Computed values

HSE03 predicts that the (100) surface plane of GaIn<sub>2</sub>As<sub>2</sub>Sb (Imm2, No. 44) (8.6 Å film) has an ionization energy of 5.13 eV.
DFT-PBE gives N<sub>C</sub> (site 6 of 6) in SnSi<sub>5</sub>C<sub>6</sub> (P3m1, No. 156) (1 in 24) (remark: doubtful: it includes the strain energy of another functional's geometry) a substitution energy of -0.01 eV.
DFT (LDA) gives As substituting for Se in W2S3Se (P3m1) (1 in 4) (remark: doubtful) a net spin moment of the cell of 0.306 μB and a largest spin moment on one atom of 0.033 μB.
MACE-MPA-0 (machine-learned potential) predicts that La2PtAuAl6 (Cm) has a lowest optical phonon at the zone centre (negative if imaginary) of 52.20 cm⁻¹.
DFT-PBEsol predicts that the (11-20) surface plane of SnPbSSe (R3m, No. 160) (8.4 Å film) has a surface energy of 0.30 J/m2.
DFT-PBEsol predicts that Li2SeS (P63mc) has a hole mass (harmonic mean over directions) of 0.677 m_e, a highest zone-centre vibration of the computed cell of 350.4 cm⁻¹ and an energy of mixing from LiS and LiSe in the P63/mmc structure of 14.04 meV/atom.
PBE+D3(BJ) gives P<sub>Se</sub> (site 3 of 4) in MoTaSe<sub>2</sub>Te<sub>2</sub> (P1, No. 1) (1 in 8) a lattice constant a of 3.439 Å, a lattice constant b of 5.994 Å, a lattice constant c of 13.46 Å, a mean distance from the doped site to its 3 nearest neighbours of 2.424 Å and a change in volume per atom of -0.839 %.
Experimentally, CoPd (alloy, Fm-3m) has an ordered moment of 2 μB (for Co, neutron diffuse scattering). DFT (r2SCAN) gives CoPd (C2/m) a density of states within about 0.2 eV of the Fermi level of 0.873 states/eV per atom, a mean Fermi velocity of 3.387 10⁵ m/s, a spin polarisation near the Fermi level of -72.01 % and a largest spin moment on one atom of 2.199 μB.